Simulation summary

## Pb2SnSeTe2 (Cm), -0.75% biaxial strain in the (100) plane
r²SCAN results
computed Eg^dir: 0.618 eV

## Hf3SiO8 (P2/m, #10), pressure: 3 GPa
PBEsol results
computed Eg^dir: 2.884 eV

## CaCdO2 (P4/mmm, #123)
LAK results
computed Eg^dir: 1.904 eV
experiment: Cd0.5Ca0.5O (alloy, Fm-3m): optical gap = 2.83 eV

## Ba2PbSnCl8 (P4mm, #99)
PBE+D3(BJ) results
computed Eg^dir: 3.082 eV

## tetragonal strontium tungsten oxide, +2.4% [001] uniaxial strain
mBJ results
computed Eg^dir: 5.354 eV

## Al4P3As (R3m, #160)
PBE results
computed Eg^dir: 2.254 eV

## InAlAsSb (R3m, #160), pressure: 0.5 GPa
PBE results
remark: doubtful: the gap is so narrow that the bands may be crossed or inverted
computed Eg^dir: 0.038 eV

## Pb2SeTe (P3m1, #156)
HSE06@PBE results
computed Eg^dir: 1.482 eV
experiment: PbSe0.5Te0.5 (alloy, Fm-3m): band gap = 0.3 eV (300 K, optical gap)

## Ba2ZrTiO6 (P4/mmm, #123), +3% [110] uniaxial strain
r²SCAN results
computed Eg^dir: 2.275 eV

## 24R-carborundum (R3m, #160), [1-100]–[0001] shear strain: +4.5%
PBE+D3(BJ) results
computed Eg^dir: 2.708 eV
experiment: unstrained SiC (3C, F-43m): smallest direct gap = 6.0 eV (298 K)

## LaBN2 (P-1)
PBE results
computed Eg^dir: 2.350 eV

## MgO (Fm-3m), -1.6% biaxial strain in the (001) plane
PBEsol results
computed Eg^dir: 4.590 eV
experiment: unstrained MgO (rock salt, Fm-3m): band gap = 7.7 eV

## cubic gallium monoarsenide, +2% [110] uniaxial strain
PBEsol0 results
computed Eg^dir: 1.334 eV
experiment: unstrained GaAs (F-43m): band gap = 1.43 eV (bulk)

## CuGaCl4 (Cmmm, #65)
HSE06 results
computed Eg^dir: 1.462 eV

## Sn4PbGeSe6 (C2/m, #12)
LDA results
remark: doubtful: the k-points may have missed a band edge, or a crossing of bands
computed Eg^dir: 0.368 eV

## MgGeO2 (C2/m), at 20 GPa
GLLB-SC results
computed Eg^dir: 4.287 eV

## Mg4SSeTe2 (Pm, #6), pressure: 1.5 GPa
PBE+D3+SOC results
computed Eg^dir: 2.023 eV

## Na6AsPS4Se4 (P1), +1% biaxial strain in the (001) plane, other dimensions held
PBE+D3(BJ) results
computed Eg^dir: 1.053 eV

## ZrSnS4, sheet
HSE03 results
computed Eg^dir: 1.520 eV

## Sn2PtS5Se (Cm, #8)
HSE06@PBE results
computed Eg^dir: 1.721 eV

## HfSi3O8 (P3, #143), in the GeSi3O8 lattice
PBEsol results
computed Eg^dir: 5.264 eV

## Sc2AlBiO6 (R3, #146)
HSEsol results
computed Eg^dir: 3.898 eV

## AlYO3 (P3m1), -1% biaxial strain in the (0001) plane
HSE06@PBE results
computed Eg^dir: 4.939 eV

## diantimony trisulfide (C2/m, #12)
HSE06 results
computed Eg^dir: 1.435 eV
experiment: Sb2S3 (Pnma): smallest direct gap = 1.72 eV (single crystal, optical absorption)

## FeSi-type RuSi (P213)
HSE06 results
remark: doubtful: the step to a band edge, which was taken from another method's bands, may not hold here
computed Eg^dir: 0.702 eV
experiment: band gap = 0.31 eV (activated resistivity)

## calcium-ferrite-type CaCo2O4
MS2 results
computed Eg^dir: 1.760 eV

## MgLa2TiO6 (R-3, #148)
r2SCAN0 results
computed Eg^dir: 5.964 eV

## Zr4GeO10 (Immm, #71)
PBEsol results
computed Eg^dir: 1.294 eV

## HfS2O6 (Pa-3, #205)
PBE results
computed Eg^dir: 4.102 eV

## Na2Li3F5 (I4/mmm, #139), ε_biax = -3% in the (001) plane
PBEsol results
computed Eg^dir: 7.234 eV

## MgCd2HgTe4 (Pm, #6), [010]–[100] shear strain: +3.38%
HSE06@PBE results
computed Eg^dir: 1.324 eV

## zinc metasilicate ilmenite, pressure: 4.5 GPa
r²SCAN results
computed Eg^dir: 5.081 eV